{"compound": "Cs6ZnSnS6", "space_group": "Cm, No. 8", "method": "PET-OMat-S+D3(BJ) (machine-learned potential)", "volume per atom [Å^3/atom]": 36}
{"compound": "InYAl2N4", "space_group": "P3m1, No. 156", "method": "PET-MAD-S 1.6 (machine-learned potential)", "volume per atom [Å^3/atom]": 14}
{"compound": "Hf3SnO8", "space_group": "P-4m2, No. 115", "method": "r2SCAN", "volume per atom [Å^3/atom]": 11}
{"compound": "rutile ZnF2", "space_group": "P42/mnm", "method": "r2SCAN", "volume per atom [Å^3/atom]": 12, "measured": "volume 11.55 Å³/atom (diffraction)"}